[DFT (r2SCAN)] RuGaC in P21/m: density of states within about 0.4 eV of the Fermi level = 0.417 states/eV per atom
[SCAN+rVV10] AgAl2NiPd2 in P3m1: density of states within about 0.2 eV of the Fermi level = 0.411 states/eV per atom
[PET-OMat-S (machine-learned potential)] Ni6Pd3Pt in Cm, ordering with Cm symmetry, 41% of pairs unlike: bulk modulus = 189 GPa
[PBEsol+DMFT] FeIn5Ru4 in P4/mmm, 2.5 GPa: largest lasting moment of a d shell in the paramagnet = 2.027 μB, largest instantaneous moment of a d shell = 2.413 μB
[DFT (r2SCAN)] FeIr8 in I4/mmm: net moment = 0.22 μB per atom
[DFT (PBEsol)] TeTi in Cmcm: calculated band gap = 0.00 eV
[SevenNet-l3i5 (machine-learned potential)] Mo2C in Pnma: energy of formation = -0.19 eV per atom [measured: Mo2C (phase not stated): formation enthalpy -45.56 kJ/mol (298 K)]
[r2SCAN+D3(BJ)-ATM] MgVO3 in R-3, spins ferromagnetic: largest spin moment on one atom = 0.829 μB
[rev-vdW-DF2] AgCNO in Cmcm, 2 GPa: volume = 13.7 Å³ per atom
[GW (G₀W₀@r2SCAN)] C4H8N2O2Te in P-1: calculated smallest direct gap = 4.589 eV
[BLYP] NiO4V in P2/c: density of states within about 0.4 eV of the Fermi level = 0.400 states/eV per atom, spin polarisation near the Fermi level = 47.49 %, largest spin moment on one atom = 0.711 μB
[DFT-LDA] Nb3MoN3 in Immm: energy of formation = -1.20 eV per atom
[hybrid DFT (HSE06)] MnO6Sr2W in P21/c, biaxially strained by +0.8% in the (100) plane (remark: not the ground state): lattice constant a = 5.655 Å, lattice constant b = 5.737 Å, lattice constant c = 9.881 Å, density = 6.495 g/cm³, mean distance to the nearest neighbour = 2.063 Å, shortest distance from W to its first shell of neighbours = 1.916 Å [measured: MnO6Sr2W (P21/c): a = 5.68, b = 5.672 Å (295 K, neutron powder diffraction, on the paper's own axes); unstrained MnO6Sr2W (cubic, (NH4)3FeF6 type, Fm-3m): density 6.59 g/cm³ (calculated from lattice constant)]
[r2SCAN+D3(BJ)] Mg2SnSiN4 in I-4 (remark: doubtful: it includes the strain energy of another functional's geometry): energy of formation = -0.95 eV per atom
[LAK] FeAlSn in I4mm, +2.25% biaxial strain in the (001) plane, other dimensions held (remark: doubtful: the cells may be in different spin or electronic states, so their differences needn't come from the stated change): energy relative to the unstrained cell = -3.095 meV/atom
[rVV10] Mn2GeCl6 in C2/m: net moment = 1.11 μB per atom
[PET-OMat-S (machine-learned potential)] Cr2FeTe4 in C2/m: energy of formation = -0.13 eV per atom
[hybrid DFT (HSE06)] Al4CoNiRu2 in P4/mmm: calculated band gap = 0.00 eV
[RPA@PBEsol] GaHf2N in R3m (remark: doubtful: it includes the strain energy of another functional's geometry): energy of formation = -1.08 eV per atom
[optB88-vdW] CdIr2Mo in P4/mmm: density of states within about 0.2 eV of the Fermi level = 0.565 states/eV per atom, mean Fermi velocity = 5.925 10⁵ m/s
[PBEsol+DMFT] BaCuO2 in Cmmm: largest lasting moment of a d shell in the paramagnet = 0.781 μB, largest instantaneous moment of a d shell = 0.916 μB
[PET-OMat-S (machine-learned potential)] HfMo5 in Cmmm: bulk modulus = 216 GPa
[vdW-DF-cx] Co4CuNi2Pt in P4mm: density of states within about 0.2 eV of the Fermi level = 1.242 states/eV per atom, spin polarisation near the Fermi level = -72.12 %, largest spin moment on one atom = 1.704 μB
[hybrid DFT (HSE06)] Al3GaP4S12Se4 in P1: calculated band gap = 3.10 eV
[HISS] CaPt2Au4 in I4/mmm, +2.4% uniaxial strain along [110], other dimensions held: calculated band gap = 0.00 eV
[DFT-LDA] N2O in Pnma, +1.12% shear deformation between [001] and [100]: energy relative to the unstrained cell = -8.565 meV/atom, shear stress = 0.077 GPa
[MACE-MPA-0 (machine-learned potential)] Co4Ni3Pt3 in P3m1: volume = 12.8 Å³ per atom
[r2SCAN+D3(BJ)] BrErSe in Pmmn (remark: not the ground state): energy of formation = -2.35 eV per atom
[rVV10] C10H6Br2CuI4N2 in P-1: net moment = 0.04 μB per atom
[DFT (r2SCAN)] In3N5Sc2 in C2/m: mean electron mass = 0.20 electron masses
[DFT (PBEsol)] InSeSmTe in R3m: lattice constant a = 4.315 Å, lattice constant c = 22.30 Å, density = 6.533 g/cm³, mean distance to the nearest neighbour = 3.047 Å
[PET-OMAD-S (machine-learned potential)] Bi2CaSn2 in R-3m: energy of formation = -0.31 eV per atom